First-principles data

ordered Mg<sub>0.5</sub>Zn<sub>0.5</sub>O in No. 12, uniaxially strained by +2% along [010]; r2SCAN+D3(BJ)-ATM; calculated min. direct gap 2.680 eV [measured: Mg0.5Zn0.5O (alloy, P63mc): band gap 4.5 eV (film)]
GaAl<sub>2</sub>InO<sub>6</sub> in No. 8; GW (G0W0@PBEsol); calculated min. direct gap 4.049 eV
BaTiO3 in Amm2; GW (G0W0@LDA); calculated min. direct gap 4.173 eV [measured: BaTiO3 (P4mm): smallest direct gap 3.05 eV (298 K, optical absorption)]
PbCdSSe in No. 160; revTPSS; calculated min. direct gap 0.993 eV